Computed values

1. BaCoO3 (Pm-3m): r2SCAN meta-GGA D_calc 6.74 g/cm^3, energy above the convex hull of competing phases 194 meV per atom, cohesive energy 4.92 eV per atom, electronic DOS g(EF) 0.50 per eV per atom [measured: BaCoO3 (BaNiO3 type, P63/mmc): density = 6.1 g/cm³]
2. tolbachite (CuCl2) (C2/m): r2SCAN+rVV10 maximum local magnetic moment 0.57 μ_B, μ0M 0.00 T, energy gain of the FM state over the most stable alternative spin configuration -11.3 meV per magnetic atom [measured: ordered moment = 0.5 μB (monoclinic layered, for Cu, 2 K, neutron powder diffraction)]
3. Rb2MgHgF6 (No. 225): r2SCAN meta-GGA net spin moment 0.00 μ_B/atom
4. VNi2 (Cmcm): r2SCAN meta-GGA bulk modulus 227 GPa
5. MgPa2O6 (No. 136): DFT (PBE) volume per atom 14.4 Å³/atom
6. ThSnN3 (No. 55): r2SCAN meta-GGA D_calc 8.68 g/cm^3, cohesive energy 5.32 eV per atom, electronic DOS g(EF) 0.159 per eV per atom
7. BaAl2Te4 (P4/nbm): HSEsol calculated Eg^dir 2.23 eV, calculated fundamental gap including spin–orbit effects 1.96 eV, D_calc 4.87 g/cm^3, energy above the convex hull of competing phases -77 meV per atom
8. Cu3Fe4ThO12 (No. 204): r2SCAN+U E_form -1.72 eV per atom